Computed values

We ran MACE-MPA-0 (machine-learned potential) on TaSi2 (Fm-3m) and found that its total energy with respect to the P6222 structure is 974.4 meV atom⁻¹. We ran DFT-PBE on h-BN and found that its m_e* is 0.53 m0. We ran DFT-HSE06 on wurtzite SiGe (P63mc) (-2.25% uniaxial strain along [1-100]) (remark: doubtful: the step to a band edge, which was taken from another method's bands, may not hold here) and found that its computed band gap E_g is 0.6 eV. Experiment gives Si0.5Ge0.5 (alloy, amorphous) an optical gap of 1.43 eV (film, hydrogenated a-Si,Ge:H, about 50 at.% Ge, magnetron sputtered, Tauc plot). We ran GW (G₀W₀@PBE) on WMoS₄ (P-6m2) (+1.8% shear deformation between [1-100] and [0001]) and found that its computed band gap E_g is 1.3 eV. In experiments on unstrained WMoS4 (alloy, P63/mmc), the band gap is 1.4 eV (photoluminescence at ambient conditions). We ran rev-vdW-DF2 on GeBi₂Sb₂Se₇ (P3m1) (+1.5% shear deformation between [1-100] and [0001]) and found that its mean NN distance is 2.851 Å, its min. Sb–1NN distance is 2.815 Å and its largest Sb–ligand distance in the first coordination shell is 3.025 Å. When WSiO₄ (I-4m2) is calculated with DFT-PBEsol, the elastic stiffness c33 is 366.3 GPa, the elastic stiffness c44 is 78.69 GPa, the VRH Poisson's ratio is 0.336, the aggregate compressional wave velocity V_P is 6.883 km/s, the transverse elastic wave velocity in the polycrystal is 3.425 km/s and the θ_D from elastic constants is 518.6 K. When SnSiGe₂ (P3m1) is calculated with rVV10 (remark: without LO-TO splitting), the ω_max(Γ) is 333 cm-1. When Co₂Ni₂Cu (R3m) ((0001) plane strained biaxially by -0.75%) is calculated with DFT (LDA) (remark: doubtful), the average in-plane stress (tensile positive) is -4.123 GPa.